First-principles data

V$_4$WIn$_3$ (space group P4/mmm)
functional: MACE-MPA-0 (machine-learned potential)
energy of formation: 0.18 eV per atom

CaNi$_2$As$_2$ (space group P4/nmm)
functional: SevenNet-0 (machine-learned potential)
volume: 16.6 Å³ per atom

CsRbBr$_2$Cl$_4$ (space group R$\bar{3}$m)
functional: MS0
calculated smallest direct gap: 3.157 eV

ScPt$_2$Co (space group P4/mmm)
functional: DFT (PBEsol)
density: 14.13 g/cm³
mean distance to the nearest neighbour: 2.730 Å
lattice constant a: 3.895 Å
lattice constant c: 3.827 Å
mean distance from the Pt site to its 12 nearest neighbours: 2.738 Å

C4H12F4O2Se2Sn2 (space group P-1), +1.2% uniaxial strain along [100]
functional: HSE06+D3
longest distance from O to its first shell of neighbours: 1.713 Å
mean transverse strain: -0.382 %

Pb$_5$SnSe$_6$ (space group P$\bar{3}$m1)
functional: HSE06 hybrid DFT
calculated band gap: 0.56 eV

BeZnSn2As4 (space group I-4)
functional: r2SCAN meta-GGA
energy of formation: -0.26 eV per atom

MnFeSe$_2$ (space group P$\bar{4}$m2), +3% uniaxial strain parallel to [001]
functional: HSE06+D3(BJ)
density of states within about 0.2 eV of the Fermi level: 0.227 states/eV per atom
spin polarisation near the Fermi level: 88.57 %
largest spin moment on one atom: 3.972 μB

ScOI (space group C2/m), -1% biaxial strain in the (100) plane
functional: r2SCANh
calculated smallest direct gap: 3.206 eV

Y$_3$ScO$_6$ (space group R3), -1.6% uniaxial strain parallel to [0001]
functional: r2SCAN+D3(BJ)-ATM
volume: 13.5 Å³ per atom

Sr$_2$PbB$_3$P$_3$O$_{15}$ (space group C2), uniaxial [100] strain of +3%, laterally clamped
functional: HSEsol
calculated band gap: 6.39 eV

C$_4$H$_{12}$Br$_4$CuN$_2$ (space group C2/c)
functional: SevenNet-0+D3(BJ) (machine-learned potential)
remark: doubtful: it relaxed to a cell whose proportions differ from the given one's by over 8%
volume: 12.0 Å³ per atom

DyMnSb$_2$ (space group P4/nmm)
functional: DFT (PBEsol)
density of states within about 0.2 eV of the Fermi level: 2.085 states/eV per atom
spin polarisation near the Fermi level: -66.04 %
largest spin moment on one atom: 4.617 μB

Co$_2$PtPd (space group P4/nmm)
functional: MS1
density of states within about 0.2 eV of the Fermi level: 0.596 states/eV per atom
spin polarisation near the Fermi level: -37.35 %
largest spin moment on one atom: 2.097 μB

YAg (space group Cmcm)
functional: WC
volume: 23.4 Å³ per atom
experiment: YAg (Pm-3m): volume = 23.52 Å³/atom (diffraction)

CdHfSi$_2$O$_7$ (space group C2)
functional: LAK
hole mass (harmonic mean over directions): 2.508 m_e
median energy of the optical transitions: 11.57 eV

CrSCl (space group P3m1), at 4 gigapascals
functional: rev-vdW-DF2+SOC
net moment: 1.00 μB per atom

SrHg$_2$InBi (space group C2/m), (010) biaxial strain, ε = +1%
functional: BEEF-vdW
volume: 32.4 Å³ per atom

TaRh$_6$Al$_5$ (space group Cmmm)
functional: HSE06 hybrid DFT
density of states within about 0.4 eV of the Fermi level: 0.433 states/eV per atom

BiNS2F6 (space group Cmmm), +1.5% shear strain between [100] and [010]
functional: revPBE0
calculated band gap: 3.69 eV

FeCo$_2$PtN (space group P4/mmm), at 12 gigapascals
functional: r2SCAN meta-GGA
net moment: 1.29 μB per atom

AuPt5 (space group C2/m), at 16 GPa
functional: DFT (PBEsol)
volume: 14.6 Å³ per atom

Nb$_2$Co$_2$GeGa (space group Pmc2$_1$)
functional: r2SCAN meta-GGA
volume: 14.0 Å³ per atom

Pb4SeS3 (space group Cmmm)
functional: r2SCAN meta-GGA
calculated smallest direct gap: 0.632 eV